Simulation summary

We ran GGA-PBE on tetragonal In2Ga2Al3Sb7 (space group I-4m2, tetragonal) and found that its formation energy is -0.16 eV/atom.
When tetragonal KNbO2S (space group P4mm, tetragonal) ((001)-plane biaxial strain: +4.5%, cell clamped out of plane) is calculated with rSCAN, the computed smallest direct gap is 2.236 eV.
We ran GGA-PBEsol on IrNi2Cu2 (space group I4/mmm) and found that its formation energy is 0.15 eV/atom.
We ran GGA-PBEsol on InSc2AlN4 (space group P2/m) and found that its formation energy is -1.28 eV/atom.
When PbVCSn (space group P3m1) (at 12 GPa) is calculated with GGA-PBEsol, the density of states within about 0.2 eV of the Fermi level is 0.772 states/eV per atom.
We ran r²SCAN+D3(BJ) on monoclinic ordered SnTe1.5S0.5 (space group Cm, monoclinic) ((010) in-plane biaxial strain of -3%) and found that its volume is 29.0 Å³/atom.
When trigonal Si5C3Ge2 (space group P3m1, trigonal) is calculated with SCAN, the density of states within about 0.2 eV of the Fermi level is 0.201 states/eV per atom.
When a sheet of TiSn3S8 (on the lattice of ZrSn3S8) is calculated with rSCAN, the electron effective mass is 0.49 m_e.
When SrRuO3 (space group Pnma) (+2.4% biaxial strain in the (100) plane, other dimensions held) is calculated with r²SCAN, the energy relative to the unstrained cell is 16.74 meV/atom and the mean in-plane stress, positive in tension is 9.142 GPa.
When AlP (space group P63mc) (on the lattice of AlAs) is calculated with LDA, the mean distance to the nearest neighbour is 2.436 Å and the mean distance from the P site to its 4 nearest neighbours is 2.440 Å.
When monoclinic Ho6Tb2Fe5C12 (space group C2/m, monoclinic) is calculated with GGA-PBE, the lattice constant a is 27.70 Å, the lattice constant b is 3.547 Å, the lattice constant c is 7.184 Å and the β of the conventional cell is 91.30 °.
Experiment gives unstrained GeSb2Te4 (21-layer polytype, R-3m) a = 4.252, c = 41.13 Å (powder, X-ray diffraction). Experiment gives unstrained GeSb2Te4 (stable, layered, R-3m) a density of 6.467 g/cm³ (calculated from lattice parameters). When rhombohedral GeSb2Te4 (space group R-3m, rhombohedral) ((0001) in-plane biaxial strain of -0.5%) is calculated with GGA-PBEsol, the lattice constant a is 4.225 Å, the lattice constant c is 39.04 Å, the density is 6.823 g/cm³, the mean distance to the nearest neighbour is 2.978 Å, the shortest distance from Te to its first shell of neighbours is 2.927 Å and the longest distance from Te to its first shell of neighbours is 3.242 Å.
We ran r²SCAN on rock-salt InTe ((001) in-plane biaxial strain of -0.5%) and found that its density of states within about 0.2 eV of the Fermi level is 0.464 states/eV per atom, its energy relative to the unstrained cell is 0.344 meV/atom and its mean in-plane stress, positive in tension is -0.325 GPa.
When cubic FePtNi6 (space group Fm-3m, cubic) is calculated with GGA-PBEsol, the bulk modulus is 230 GPa.
We ran GGA-PBE on tetragonal CO2 (space group P42/mnm, tetragonal) (at p = 4.5 GPa) and found that its computed smallest direct gap is 1.113 eV.
We ran GGA-PBEsol on cubic CoTiF6 (space group Fm-3m, cubic) (remark: not the ground state) and found that its volume is 14.3 Å³/atom.
We ran GGA-PBEsol on cubic MnGa4 (space group Im-3m, cubic) and found that its formation energy is -0.20 eV/atom.
When unstrained SiC (P3m1) is measured, the volume is 10.35 Å³/atom (diffraction). When 33R-SiC (uniaxial strain ε = +3% along [11-20]) is calculated with r²SCAN, the volume is 10.5 Å³/atom.
Experimentally, GeO2 (rutile, P42/mnm) at ambient pressure has a band gap of 4.68 eV. When rutile GeO2 (space group P42/mnm) (at 5 GPa) is calculated with r²SCANh, the computed band gap is 3.57 eV.
We ran GGA-PBEsol on monoclinic KO3Cl (space group P21/m) and found that its electron effective mass is 1.94 m_e.
We ran rev-vdW-DF2 on W2Se3Te (space group P3m1) (-0.5% biaxial strain in the (0001) plane) and found that its lattice constant a is 3.342 Å, its lattice constant c is 13.38 Å, its density is 9.395 g/cm³, its mean distance to the nearest neighbour is 2.578 Å, its shortest distance from Te to its first shell of neighbours is 2.718 Å and its longest distance from Te to its first shell of neighbours is 2.718 Å.
We ran GGA-PBEsol on Al2AsSb (space group P-4m2) and found that its transverse speed of sound in a polycrystal is 2.880 km/s and its elastic Debye temperature is 322.1 K.
When rhombohedral CdCrS2 (space group R3m, rhombohedral) is calculated with LDA, the volume is 21.4 Å³/atom.
When vacancy-ordered double perovskite Rb2SnBr6 (space group Fm-3m, cubic) is calculated with PBE0@PBE, the computed band gap is 2.98 eV.